According to HSE06, lithium lanthanum orthosilicate (LiLaSiO4) [I-4] has a mean atomic volume of 12 Å3/atom. At the HSE06 level, Cu7B6S6 [R-3] shows a mean atomic volume of 15 Å3/atom. According to r2SCAN+rVV10, Rb3PbCr2O4 [P1] has a mean atomic volume of 23 Å3/atom. According to PBE, Dy2O2ICl [Cmcm] has a mean atomic volume of 26 Å3/atom. According to r2SCAN+rVV10, Au2ReBr6 [C2/m] has a mean atomic volume of 29 Å3/atom. At the PBE level, LaYSc2O6 [P2_1/m] shows a mean atomic volume of 13 Å3/atom. Experiment gives FeAl2O4 (Fd-3m) a volume of 9.69 Å³/atom (diffraction). At the r2SCAN+rVV10 level, FeAl2O4 [I41/amd] shows a mean atomic volume of 10 Å3/atom. At the r2SCAN level, TcN [P63/mmc] shows a mean atomic volume of 10 Å3/atom. According to r2SCAN, LiRu2B2 [I4/mmm] has a mean atomic volume of 14 Å3/atom. According to r2SCAN+rVV10, KOsO4 [I41/a] has a mean atomic volume of 16 Å3/atom. According to r2SCAN+rVV10, Rb2Al2Se3S [Cm] has a mean atomic volume of 30 Å3/atom. According to r2SCAN, Li13Ni2N5 [P6/mmm] has a mean atomic volume of 11 Å3/atom. In experiments on Cs2NaYCl6 (Fm-3m), the volume is 30.97 Å³/atom (diffraction). According to PBE, elpasolite cesium sodium yttrium chloride has a mean atomic volume of 32 Å3/atom. According to r2SCAN, Ta3Co2Si2P [Cmcm] has a mean atomic volume of 13 Å3/atom. At the r2SCAN+rVV10 level, Li4Eu3GeAs2 [R-3m] shows a mean atomic volume of 21 Å3/atom. As measured, CuSnF6 (P-1) has a volume of 13.44 Å³/atom (diffraction). According to r2SCAN, CuSnF6 [P-1] has a mean atomic volume of 13 Å3/atom. According to HSE06, SnSeS [P3m1] has a mean atomic volume of 28 Å3/atom. According to r2SCAN, Ti4WSi3 [I4/mcm] has a mean atomic volume of 15 Å3/atom. At the r2SCAN level, KRu(PO4)2 [C2/m] shows a mean atomic volume of 14 Å3/atom. According to PBE0, Ra2LaOsO6 [Fm-3m] has a mean atomic volume of 16 Å3/atom. At the r2SCAN+rVV10 level, Bi3O2Cl2F3 [P-1] shows a mean atomic volume of 17 Å3/atom. According to r2SCAN+rVV10, CdI2-type magnesium bromide has a mean atomic volume of 26 Å3/atom. According to PBE, Ba2Be3O4Te [P63/mmc] has a mean atomic volume of 20 Å3/atom. According to r2SCAN+rVV10, NbMo3Tc3 [P-6m2] has a mean atomic volume of 16 Å3/atom. According to r2SCAN, TbPd2Cd4 [I4/mmm] has a mean atomic volume of 20 Å3/atom. At the r2SCAN level, SrCoN [Pbcm] shows a mean atomic volume of 18 Å3/atom. At the r2SCAN+U level, U8O19 [P6_3/mcm] shows a mean atomic volume of 15 Å3/atom. At the r2SCAN+U level, SnVF6 [R-3] shows a mean atomic volume of 15 Å3/atom. At the r2SCAN+U level, Lu2MnO4 [Fd-3m] shows a mean atomic volume of 14 Å3/atom. According to r2SCAN, CsIF [I4/mmm] has a mean atomic volume of 34 Å3/atom. Experimentally, UO3 (Pm-3m) has a volume of 17.82 Å³/atom (diffraction). At the r2SCAN+U level, alpha-uranium trioxide [P-3m1] shows a mean atomic volume of 13 Å3/atom. According to r2SCAN, Li5DyS4 [R-3m] has a mean atomic volume of 18 Å3/atom.